DFT results

BaCu<sub>2</sub> (Cmmm) by SOGGA => volume 23.1 Å^3/atom
TaPO (P2<sub>1</sub>/c) by r²SCAN => volume 14.4 Å^3/atom
SrRhSi (P4/nmm) by PET-OMat-S (machine-learned potential) => volume 24.5 Å^3/atom
ordered In<sub>0.5</sub>Ga<sub>0.25</sub>Al<sub>0.25</sub>As<sub>0.75</sub>P<sub>0.25</sub> (Cm), -1% biaxial strain in the (001) plane by HSE => volume 24.6 Å^3/atom
3R-InCuO<sub>2</sub> by MACE-MPA-0 (machine-learned potential) => volume 14.4 Å^3/atom [experiment: volume 13.60 Å³/atom (diffraction)]
Rb3TlSi2Se6 (P1) by r²SCAN => volume 33.2 Å^3/atom
TiCoPtGa (I-4m2), at 8 GPa by r²SCAN => volume 13.1 Å^3/atom
ordered GaP<sub>0.4</sub>As<sub>0.6</sub> (I-4m2) by TM => volume 21.5 Å^3/atom
TiSe2 (Pbca) by HSE => volume 20.0 Å^3/atom [experiment: TiSe2 (P-3m1): volume 21.60 Å³/atom (diffraction)]
KMgTeI (P3m1) by r²SCAN => volume 38.2 Å^3/atom
Ta<sub>3</sub>Ir (Pm-3n) by BEEF-vdW => volume 17.3 Å^3/atom
ZrSn<sub>2</sub>SiO<sub>8</sub> (Cmm2) by GGA-PBEsol => volume 11.2 Å^3/atom
SrCu<sub>3</sub>O<sub>4</sub> (P4/mmm) by r²SCAN (remark: doubtful) => volume 13.3 Å^3/atom
B<sub>2</sub>NP (P-4m2) by PET-OMAD-S (machine-learned potential) => volume 8.5 Å^3/atom
Ac<sub>2</sub>O<sub>3</sub> (P-3m1), at 8 GPa by HSE => volume 17.0 Å^3/atom [experiment: Ac2O3 (P-3m1) at ambient pressure: volume 18.16 Å³/atom (diffraction)]
InGaPAs (P3m1), +1.6% biaxial strain in the (10-10) plane by PET-OMAD-S (machine-learned potential) => volume 24.6 Å^3/atom